First-principles data

compound & symmetry & system & method & remark & result & lab value \\
\hline
ZrNbCN & P4/mmm, tetragonal & uniaxial strain ∥ [001]: -1% & WC & - & average volume per atom 11.5 Å³ per atom & - \\
ordered CuIn0.25Ga0.75O2 & P-3m1, trigonal & shear strain of +1.5% between the [11-20] and [0001] directions & GGA-PBEsol & - & strain energy per atom 0.243 meV/atom; shearing stress (τ) 0.401 GPa & - \\
ordered HgS0.5Te0.5 & P4/mmm, tetragonal & lattice fixed to that of Eu2STe & GGA-PBE & - & mean nearest-neighbour (NN) spacing 3.109 Å; average of the 6 shortest interatomic distances from the Hg site 3.111 Å & - \\
ordered Zn0.5Cd0.5Co2O4 & F-43m, cubic & - & CHGNet 0.3.0 (machine-learned potential) & - & longitudinal acoustic velocity (polycrystalline average) 5.052 km/s; polycrystalline shear wave velocity 2.103 km/s; Debye characteristic temperature from elastic data 324.1 K & - \\
24R-silicon carbide & R3m, rhombohedral & biaxial ε_∥ = +1.5%, (0001) plane & GGA-PBEsol & - & lattice parameter a 3.127 Å; c-axis lattice parameter 60.26 Å; calculated density 3.131 g cm⁻³; mean nearest-neighbour (NN) spacing 1.893 Å; distance from carbon to the closest atom in its first coordination shell 1.892 Å; longest C–X distance (X = first-shell neighbor) 1.910 Å & unstrained SiC (21R, R3m): a = 3.08, c = 52.89 Å; unstrained SiC (phase not stated): density = 3.16 g/cm³ (ceramic, 293 K, sintered) \\
SnSSe & - & 2D form, biaxially strained in plane by -0.8% & GGA-PBEsol & - & CBM effective mass 0.33 m0 & - \\
ordered SrHf0.5Zr0.5O3 & Pmm2, orthorhombic & at p = 6 GPa & optB88-vdW & doubtful & m_h* (harmonic average over directions) 1.232 m0 & - \\
Na & P63/mmc & - & GGA-PBEsol & - & D(E) averaged from about 0.2 eV below to about 0.2 eV above E_F 0.465 states/eV per atom; average v_F 10.62 10⁵ m/s; G_Hill 2.49 GPa; Hill Young's modulus E_H 6.76 GPa; elastic stiffness c11 11.99 GPa; elastic stiffness c12 8.76 GPa & Na (Im-3m): Young's modulus = 3.9 GPa (polycrystal, 295 K, nanoindentation); Na (bcc, Im-3m): shear modulus = 2.53 GPa (298 K) \\
Ti2CN & Pmmn & +1.6% uniaxial strain along [100] & GFN1-xTB (tight binding) & - & strain energy per atom 2.443 meV/atom; uniaxial stress (tension positive) 4.931 GPa & - \\
WFe2Al & Fm-3m & - & AM05 & not the ground state & D(E) averaged from about 0.2 eV below to about 0.2 eV above E_F 0.846 states/eV per atom; average v_F 1.839 10⁵ m/s; spin polarisation near the Fermi level 84.98 %; maximum atom-resolved spin moment 0.511 μB & - \\
rubidium manganese tungsten oxide (Rb2MnW3O12) & R-3m, rhombohedral & - & PBE+U & - & enthalpy of formation -2.22 eV atom⁻¹ & - \\
cadmium chloride (CdCl2) & - & 2D form, biaxially strained in plane by -0.8% & GGA-PBEsol & - & E_vac − E_VBM 7.88 eV & - \\